When MgCdTe₂ (P4̄m2, No. 115) is calculated with HSE06, the calculated band gap E_g is 2.36 eV.
When La2InN (Cmcm) is calculated with PBEsol, the calculated band gap E_g is 0.00 eV.
When Ga₄SnO₈ (C2/m, No. 12) is calculated with HSE06, the calculated band gap E_g is 4.06 eV.
We ran HSE06 on magnesium hafnate (R3̄, No. 148) and found that its calculated band gap E_g is 6.76 eV.
We ran HSE06+D3 on bismutocolumbite (bismuth niobate) and found that its calculated band gap E_g is 4.32 eV. As measured, it has an optical gap of 3.08 eV (at an unstated temperature, by diffuse reflectance, on a polycrystal).
When gamma-triphosphorus pentanitride is calculated with an optimally tuned hybrid, the calculated band gap E_g is 4.65 eV. When P3N5 (amorphous) is measured, the optical gap is 5.1 eV (film, approximate value).
We ran r²SCANh on orthorhombic Cu₈SiS₆ and found that its calculated band gap E_g is 1.80 eV. When Cu8SiS6 (phase matching PDF 00-039-1198, Pmn21) is measured, the band gap is 1.84 eV (film, photoluminescence).
When PtCrSbO6 (P21) is calculated with r²SCAN+U, the calculated band gap E_g is 1.14 eV.
We ran HSE06+D3 on B1 calcium sulfide and found that its calculated band gap E_g is 3.29 eV. As measured, it has a band gap of 4.4 eV (indirect).
When BaCd₄Ge₂ (Cmmm, No. 65) is calculated with r2SCAN, the calculated band gap E_g is 0.00 eV.
We ran HSE06 on antiperovskite Er3TlC (Pm-3m) (remark: 4f levels left out) and found that its calculated band gap E_g is 0.00 eV.
When InTe (P63/mmc) is calculated with HSE06+D3, the calculated band gap E_g is 0.81 eV. Measurements on InTe (P63/mmc) find a band gap of 1.8 eV (film, 2 layers, scanning tunnelling spectroscopy).
When BaCa₃Ti₄O₁₂ (I4mm, No. 107) is calculated with r²SCANh, the calculated band gap E_g is 3.45 eV.
When CuCd₂GaTe₄ (I4̄2m, No. 121) is calculated with DD-r²SCANH with spin-orbit coupling, the calculated band gap E_g is 1.13 eV.
When Li₂Ba₆Zn (Fmmm, No. 69) is calculated with LDA, the calculated band gap E_g is 0.00 eV.
We ran r2SCAN on YAgAl2 (R-3m) and found that its calculated band gap E_g is 0.00 eV.
We ran HSE06 on Y₃MnO₇ (C222₁, No. 20) and found that its calculated band gap E_g is 1.87 eV.
When Bi4Se3S3 (Pmc21) is calculated with r²SCAN+rVV10, the calculated band gap E_g is 1.38 eV.
We ran DD-RSH-CAM with spin-orbit coupling on BaSi2-type barium digermanide and found that its calculated band gap E_g is 0.97 eV. Experiment gives BaGe2 (Pnma) a band gap of 1.0 eV (orthorhombic).
When zinc-blende beryllium telluride is calculated with evGW0, the calculated band gap E_g is 3.34 eV. When it is measured, the band gap is 2.7 eV (zincblende).
We ran HSE06 on scandium oxysulfide (P6₃/mmc, No. 194) and found that its calculated band gap E_g is 3.18 eV.
When Mn₄Co₅Ga (R3̄m, No. 166) is calculated with r2SCAN, the calculated band gap E_g is 0.00 eV.
We ran HSE06 on CsNaGa₂H₈ (R3̄, No. 148) and found that its calculated band gap E_g is 6.23 eV.
We ran HSE06 on Cu₂ZnGeTe₂S₂ (Pmn2₁, No. 31) and found that its calculated band gap E_g is 1.41 eV.
When BeCdGe2Sb4 (I-4) is calculated with HSE06, the calculated band gap E_g is 0.45 eV.
When GaSiP (R3m, No. 160) is calculated with HSE06, the calculated band gap E_g is 1.64 eV.
When LiHfON (P4/mmm) is calculated with r2SCAN, the calculated band gap E_g is 0.21 eV.
When KLiO (Cmce, No. 64) is calculated with r2SCAN, the calculated band gap E_g is 3.26 eV.
When defect chalcopyrite CdGa2S4 (I-4) is calculated with r2SCAN, the calculated band gap E_g is 2.72 eV. As measured, CdGa2S4 (I-4) has a band gap of 3.44 eV (298 K, direct; nature of gap disputed, absorption).
We ran r²SCAN+rVV10 on Sc₂GeTe₄ (R3̄m, No. 166) and found that its calculated band gap E_g is 0.84 eV.
When magnesium orthotellurate (R3̄, No. 148) is calculated with r²SCAN+rVV10, the calculated band gap E_g is 4.01 eV.
When Cu2FeSiS4 (Pmn21) is calculated with HSE06, the calculated band gap E_g is 2.51 eV.